{"formula": "orthorhombic SnTiPb2O6", "sg": "No. 25", "case": "+0.5% [100] uniaxial strain", "xc": "MACE-MPA-0 (machine-learned potential)", "atomic volume [Å³/atom]": 14}
{"formula": "tetragonal NbFePb2O6", "sg": "No. 123", "case": "-1% [001] uniaxial strain", "xc": "GGA-PBE", "remark": "not the ground state", "atomic volume [Å³/atom]": 13}
{"formula": "hexagonal NbSi2", "case": "biaxially strained by -2.4% in the (0001) plane", "xc": "GGA-PBEsol", "atomic volume [Å³/atom]": 14, "expt.": "unstrained NbSi2 (P6222): volume = 14.60 Å³/atom (diffraction)"}
{"formula": "hexagonal Mo2W5N7", "sg": "No. 187", "case": "-1% [0001] uniaxial strain", "xc": "PET-OMat-S (machine-learned potential)", "atomic volume [Å³/atom]": 10}
{"formula": "monoclinic ordered ZnSe0.5Te0.5", "sg": "No. 6", "xc": "PET-OMat-S+D3(BJ) (machine-learned potential)", "atomic volume [Å³/atom]": 25}
{"formula": "monoclinic MnHgSSe", "sg": "No. 8", "case": "biaxially strained by +3% in the (001) plane", "xc": "PET-OMat-S (machine-learned potential)", "remark": "doubtful", "atomic volume [Å³/atom]": 27}
{"formula": "tetragonal Co2FeMn", "sg": "No. 99", "xc": "PET-OMat-S (machine-learned potential)", "atomic volume [Å³/atom]": 10}
{"formula": "monoclinic AuV4O10", "sg": "No. 12", "xc": "PBE+U", "atomic volume [Å³/atom]": 12}
{"formula": "trigonal Ge2SbAsTe5", "sg": "No. 156", "case": "biaxially strained by -1% in the (0001) plane", "xc": "rev-vdW-DF2", "atomic volume [Å³/atom]": 29}
{"formula": "trigonal ordered WS1.5Se0.5", "sg": "No. 156", "xc": "DFT-LDA", "atomic volume [Å³/atom]": 18}
{"formula": "monoclinic AlTaAs", "sg": "No. 5", "xc": "GGA-PBEsol", "atomic volume [Å³/atom]": 16}
{"formula": "rhombohedral ordered GaP0.5Sb0.5", "sg": "No. 160", "xc": "PET-OMat-S (machine-learned potential)", "atomic volume [Å³/atom]": 25}
{"formula": "tetragonal ordered Zr0.25Ti0.75O2", "sg": "No. 115", "case": "-0.75% [110] uniaxial strain", "xc": "GFN1-xTB (tight binding)", "atomic volume [Å³/atom]": 11}
{"formula": "monoclinic ordered W0.125Mo0.875", "sg": "No. 10", "xc": "EAM (force field)", "atomic volume [Å³/atom]": 16}
{"formula": "monoclinic Al4Ni3", "sg": "No. 12", "case": "-1.6% [100] uniaxial strain", "xc": "GGA-PBEsol", "atomic volume [Å³/atom]": 14}
{"formula": "trigonal Sn2AuPt", "sg": "No. 164", "xc": "PET-OMat-S (machine-learned potential)", "atomic volume [Å³/atom]": 22}